Simulation summary

HgCdTe2 in R3m | DFT-r2SCAN (remark: doubtful: the gap is so narrow that the bands may be inverted) | hole effective mass m$_h$* harmonically averaged over directions 0.061 m0
Ni$_8$Ge in I4/mmm, tetragonal | SevenNet-l3i5 (machine-learned potential) | E$_f$ -0.1 eV atom⁻¹
URhGa5 in P4/mmm, +2.4% [100] uniaxial strain | DFT-r2SCAN | average volume per atom 18 Å³/atom
Co$_7$Mn in Fm$\bar{3}$m, cubic | DFT-PBEsol | length of lattice vector a 6.925 Å | calculated density 9.351 g/cm^3 | ⟨d$_{NN}$⟩ 2.448 Å | shortest center-to-vertex distance in the Mn coordination polyhedron 2.448 Å | maximum first-shell Mn–neighbour separation r$_{max}$ 2.448 Å
Mo$_2$W$_3$Ta$_2$ in R$\bar{3}$m, rhombohedral | r²SCAN+SOC | calculated band-gap energy 0.0 eV
rh-In$_2$O$_3$ | DFT-HSE06 | calculated direct band gap 2.768 eV [observed: In2O3 (Ia-3): band gap = 2.93 eV (single crystal, photoelectron spectroscopy)]
AlLaP$_2$O$_6$ in R$\bar{3}$m, rhombohedral, P = 10 GPa | LC-ωPBE | calculated band-gap energy 9.7 eV
Pd$_2$Co$_3$Si$_5$ in P4/mmm, tetragonal | PET-OMat-S (machine-learned potential) | C$_{44}$ 5.26 GPa | polycrystalline Poisson's ratio ν (Hill average) 0.459 | longitudinal wave speed c$_L$ in a polycrystal 4.989 km s⁻¹ | transverse sound velocity v$_t$ of the polycrystalline aggregate 1.380 km s⁻¹ | θ$_D$^el 203.8 K
CdMg in R$\bar{3}$m, rhombohedral | DFT-PBEsol | calculated band-gap energy 0.0 eV
Sr2ZrSnO6 in Fm-3m | r²SCAN+rVV10 | E$_f$ -3.1 eV atom⁻¹
SnNiRe in P$\bar{4}$3m, cubic, P = 20 GPa | LDA (VWN) | net magnetization 0.0 μB/atom
PtIrSr$_2$ in R3m, rhombohedral | revTPSS | electronic density of states near the Fermi level (within about 0.2 eV) 0.839 states/eV per atom | average Fermi velocity 2.928 10⁵ m/s